DFT results

compound & symmetry & case & lab value & method & remark & result \\
\hline
MnP2O6 & C2/c & - & MnP2O6 (amorphous): density = 2.92 g/cm³ (melt-quenched glass) & r2SCAN+U & - & calculated density 3.24 g cm⁻³ \\
tetragonal Pb$_{4}$InTe$_{5}$ & No. 139 & - & - & r2SCAN & - & atomic volume 34.1 Å³/atom \\
orthorhombic potassium metaplumbate & No. 36 & - & K2PbO3 (P63/mcm): volume = 15.87 Å³/atom (diffraction) & r2SCAN+rVV10 & - & atomic volume 18.1 Å³/atom \\
cubic CaFe$_{3}$Ti$_{4}$O$_{12}$ & No. 204 & - & - & HSE06 & - & atomic volume 10.3 Å³/atom \\
orthorhombic CdAlSbS & No. 29 & - & - & r2SCAN & - & G 24 GPa; Young modulus 63 GPa \\
monoclinic Tb$_{3}$PdGe$_{3}$ & No. 12 & - & - & r2SCAN & - & calculated density 8.85 g cm⁻³; ΔE vs. competing phases 6 meV per atom; DOS at the Fermi level 0.44 per eV per atom \\
tetragonal Pd$_{8}$Sn$_{2}$Ge(1 1 2) surface & No. 123 & - & - & r2SCAN & - & specific surface energy 1.39 J m⁻² \\
hexagonal LiMgIn(11-24) surface & No. 194 & - & - & r2SCAN & - & electron work function 3.63 eV \\
orthorhombic Ag$_{2}$HgSI$_{2}$ & No. 36 & - & - & HSE06 & - & computed band gap 2.38 eV \\
rhombohedral InAsTe$_{3}$ & No. 160 & - & - & rev-vdW-DF2 & without spin-orbit coupling & computed band gap 0.00 eV \\
orthorhombic Gd$_{3}$GaS$_{6}$ & No. 36 & - & - & r2SCAN, with HSE06's ε∞ & - & static dielectric constant κ 12.9 \\
PrGeO & R-3m & (01-15) surface & - & r2SCAN & - & specific surface energy 0.93 J m⁻² \\
Zn2TeSe & I-42d & - & - & PBEsol, with the gap widened to HSE06's & - & ε$_{∞}$ (scissor-corrected to the HSE06 gap) 6.9; static dielectric constant with the band gap corrected to the HSE06 value 10.1 \\
Mo2SeS3 & P21/m & - & Mo2SeS3 (alloy, P63/mmc): optical gap = 1.79 eV (1 layer, photoluminescence) & evGW0 & - & computed band gap 1.34 eV \\
monoclinic Hf$_{2}$Ni$_{2}$Si$_{3}$ & No. 12 & - & - & r2SCAN & - & bulk modulus B$_{0}$ 164 GPa \\
triclinic Bi$_{3}$W$_{2}$AsO$_{12}$ & No. 1 & - & - & r2SCAN & - & E$_{f}$ -1.80 eV per atom \\
Ba3ZnO4 & R-3c & - & - & r2SCANh & - & net spin moment 0.00 μ_B/atom \\
monoclinic YIn$_{3}$S$_{6}$ & No. 11 & - & YIn3S6 (orthorhombic, Pbam): density = 4.38 g/cm³ (directly measured density) & r2SCAN+rVV10 & - & calculated density 4.84 g cm⁻³; ΔE vs. competing phases 20 meV per atom; crystal binding energy relative to isolated atoms 4.23 eV per atom \\
tetragonal Cd$_{4}$BeTe$_{5}$ & No. 82 & gap: HSE06, wavelength: 589, thickness: 30 & - & an independent-particle absorption spectrum (r2SCAN, shifted to HSE06's gap) & - & computed absorption onset relative to the band gap 0.04 eV; refractive index at 589 nm 3.06; birefringence at 589 nm 0.021 \\
hexagonal Y$_{6}$MnBi$_{2}$ & No. 189 & - & - & r2SCAN & - & G 34 GPa; Young modulus 85 GPa \\
perovskite gadolinium scandium oxide & - & - & - & Meep, on r2SCAN with the gap of HSE06 & - & ER of the wire-grid polarizer (WGP) at 248 nm 0.2 dB; pass-axis transmittance of the wire grid at 248 nm 100 % \\
Ti3Al2 & I4/mmm & (105) surface & - & r2SCAN & - & electron work function 4.22 eV \\
Nb3B2 & P4/mbm & - & - & r2SCAN & - & G 177 GPa; Young modulus 428 GPa \\
CsPaO3 & Pm-3m & - & - & HSE06, with r2SCAN's spin-orbit correction & - & computed band gap energy E$_{g}$ of the photodiode material 4.11 eV \\
tetragonal Lu$_{11}$Ge$_{10}$ & No. 139 & - & - & r2SCAN, for the best-conducting or the mean polarisation & above a zero of ε1 at 0.19 eV that is too damped to count & lowest plasmon resonance energy (max-conductivity or avg. polarization) 15.97 eV \\
Bi2NiMnO6 & C2/c & - & - & r2SCAN+U & - & E$_{f}$ -1.50 eV per atom \\
tetragonal LaFe$_{9}$Si$_{4}$ & No. 140 & - & - & r2SCAN+DMFT at 600 K with a fixed double counting & - & relative resistivity variation (assumed scattering rate 1/τ → 0.1/τ) 9 %; DMFT-calculated S²/ρ in the PM phase at 600 K 0.0 μW/(cm K²); κ$_{e}$(600 K) from paramagnetic DMFT 11.9 W/(m K) \\
GdV2O4 & Pnma & (101) surface & - & r2SCAN & - & specific surface energy 1.43 J m⁻² \\
monoclinic Cr$_{2}$O(PO$_{4}$) & No. 15 & - & - & r2SCAN+U & - & E$_{f}$ -2.33 eV per atom \\
Fe2SmGe2 & I4/mmm, no. 139 & - & - & r2SCAN & - & mean linear thermal expansion coefficient at 300 K within the full quasi-harmonic approximation (r2SCAN) 13.6 ×10⁻⁶ K⁻¹; degree of cancellation of the positive thermal expansivity contribution by negative-γ phonon modes at T = 300 K (r2SCAN meta-GGA) 0.00 % \\
Rb2AlF5 & P4/mmm & - & - & rev-vdW-DF2 & - & calculated density 3.35 g cm⁻³; ΔE vs. competing phases 4 meV per atom \\
tetragonal Zr$_{4}$CuZn & No. 124 & - & - & Meep, on r2SCAN & - & ER of the wire-grid polarizer (WGP) at 193 nm 11.0 dB; pass-axis transmittance of the wire grid at 193 nm 24 % \\